Computed values

Au₃KS₂ [C2/m, monoclinic], [001] axis strained uniaxially by +1.5% by DFT-PBE (remark: doubtful: it relaxed to a cell whose proportions differ from the given one's by over 8%) -> calculated bandgap energy 1.24 eV
VLi₈O₆ [R3̄, rhombohedral], (0001) in-plane biaxial strain of +2.25% by DFT-PBEsol (remark: doubtful) -> DOS spin polarization near EF 99.70 %
RuV₂CoO₆ [R3, rhombohedral], (0001) in-plane biaxial strain of -1% by rSCAN (remark: doubtful) -> total magnetic moment per atom 0.50 Bohr magnetons per atom
Ga₂FeSe₄ [I4̄2m, tetragonal] by PET-OMat-S (machine-learned potential) -> lowest zone-center optical phonon frequency (negative if imaginary) 75.58 cm^-1
SnSSe, sheet, +1.2% uniaxial strain along a shortest lattice vector by HSE06@PBE -> calculated min. direct gap 2.151 eV
Mo₅W₃N₈ [P3̄m1, trigonal] by CHGNet 0.3.0 (machine-learned potential) -> average volume per atom 10.3 Å³ per atom
TiSrO₃ [Amm2, orthorhombic], under uniaxial strain of +3% in the [001] direction, other dimensions fixed by B3LYP -> calculated bandgap energy 4.07 eV [expt.: unstrained TiSrO3 (Pm-3m): band gap 3.2 eV (bulk)]
Mo₃WO₁₂ [Pm, monoclinic], [100] axis strained uniaxially by +1.2% by rev-vdW-DF2 -> electron effective mass 1.02 m_e
Ga₂YSc₂N₅ [R3m, rhombohedral] by DFT-r2SCAN -> electron effective mass 0.45 m_e
PaYO₄ [I4₁/amd, tetragonal] by r2SCAN+D3(BJ) -> calculated bandgap energy 3.25 eV
NbLaPb₂O₆ [Pmm2, orthorhombic] by PBE0@PBE -> calculated min. direct gap 3.772 eV
Mn3CoSi4 [R3], -2% uniaxial strain along [0001] by DFT-PBE -> avg. transverse strain εT 0.477 %
VSeTe [P3̄m1, trigonal], ordering with P3̄m1 symmetry, 25% of pairs unlike by DFT-r2SCAN -> total magnetic moment per atom 0.31 Bohr magnetons per atom
Sn₄GePb₇ [Cm, monoclinic] by DFT-PBEsol -> ΔEf 0.23 eV per atom
AgYCs₂F₆ [Fm3̄m, cubic], (110) in-plane biaxial strain of +4.5% by DFT-r2SCAN -> average volume per atom 20.4 Å³ per atom
Mn5CdS [P4/mmm] by MACE-MPA-0 (machine-learned potential) -> elastic stiffness coefficient c44 33.84 GPa, ω_max(Γ) of the simulation cell 247.0 cm^-1
WMo2VS8 [Imm2], -3.6% biaxial strain in the (010) plane, other dimensions held by DFT-r2SCAN -> near-Fermi-level density of states (DOS, window half-width ≈ 0.4 eV) 0.236 states/eV per atom
MoSSe, two-dimensional (2D) nanosheet by DFT-PBE (remark: doubtful) -> CBM depth below vacuum 4.49 eV
Pb₂SSe, two-dimensional (2D) nanosheet by DFT-r2SCAN (remark: doubtful) -> E_vac − E_VBM 4.55 eV
rutile WO2 [P42/mnm] by DFT-PBE -> average volume per atom 11.2 Å³ per atom [expt.: WO2 (P21/c): volume 11.09 Å³/atom (diffraction)]
MoWSe₃Te, two-dimensional (2D) nanosheet by HSE06@PBE (remark: doubtful) -> CBM depth below vacuum 3.51 eV
GaInMgO₄ [Imma, orthorhombic] by DFT-PBEsol (remark: without LO-TO splitting) -> top zone-centre optical mode 628 cm^-1
ZrS2 [P-3m1] by PET-MAD-S 1.6+D3(BJ) (machine-learned potential) -> average volume per atom 22.7 Å³ per atom
OsFe3B8 [Amm2] by SevenNet-l3i5 (machine-learned potential) -> bulk modulus 244 GPa
LaI₃ [P6₃/m, hexagonal] by DFT-r2SCAN -> calculated bandgap energy 2.62 eV [expt.: LaI3 (Cmcm): band gap 3.3 eV]
Nb [Im-3m] by DFT-PBE -> bulk modulus 173 GPa [expt.: bulk modulus 170.3 GPa (bcc, polycrystal, 298 K)]
Sn₈HgAu [C222, orthorhombic] by PET-MAD-S 1.6 (machine-learned potential) (remark: without LO-TO splitting) -> top zone-centre optical mode 130 cm^-1
Ga₉CoY [P6₃/mmc, hexagonal] by DFT-PBE -> average volume per atom 17.9 Å³ per atom
half-Heusler PtMnSb by DFT-HSE06 -> largest single-site spin moment (m_max) 4.287 Bohr magnetons [expt.: ordered moment 4.02 μB (half-Heusler, for Mn, spin moment only, XMCD sum rules)]
CuFeSeTe [Pmm2] by DFT-r2SCAN (remark: doubtful: it includes the strain energy of another functional's geometry) -> ΔEf -0.26 eV per atom
Hg₄SSeTe₂ [P3m1, trigonal] by MACE-MPA-0 (machine-learned potential) (remark: without LO-TO splitting) -> top zone-centre optical mode 222 cm^-1
Pb2O3 [P21/c] by DFT-PBEsol -> average volume per atom 15.4 Å³ per atom [expt.: volume 15.28 Å³/atom (diffraction)]